First-principles data

| compound | space group | theory | remark | mean atomic volume [A^3/atom] | measured |
|---|---|---|---|---|---|
| Ni2Zn11 | I-43m | rev-vdW-DF2 | - | 13.6 | volume 13.65 Å³/atom (diffraction) |
| C36 Zn₂Ta | - | rev-vdW-DF2 | - | 14.7 | - |
| β-PtO₂ | Pnnm | rev-vdW-DF2 | - | 10.9 | - |
| ZnBr₂ | I4₁/acd | rev-vdW-DF2 | - | 29.6 | volume 29.42 Å³/atom (diffraction) |
| Nb₂P | Pmma | rev-vdW-DF2 | - | 15.9 | volume 15.89 Å³/atom (diffraction) |
| Ti3P-type Ta₃Si | - | rev-vdW-DF2 | - | 16.8 | - |
| Co₃B | Pnma | rev-vdW-DF2 | - | 9.2 | volume 9.54 Å³/atom (diffraction) |
| delta′-NbN | - | rev-vdW-DF2 | - | 10.6 | volume 10.55 Å³/atom (diffraction) |
| α-PtI₄ | - | rev-vdW-DF2 | - | 35.4 | volume 34.80 Å³/atom (diffraction) |
| ZrF4 | P21/c | rev-vdW-DF2 | - | 12.1 | ZrF4 (P42/m): volume 12.04 Å³/atom (293 K, diffraction) |
| Pd₂N | Pnnm | rev-vdW-DF2 | has imaginary modes | 12.7 | - |
| Nb₅P₃ | Pnma | rev-vdW-DF2 | - | 15.7 | - |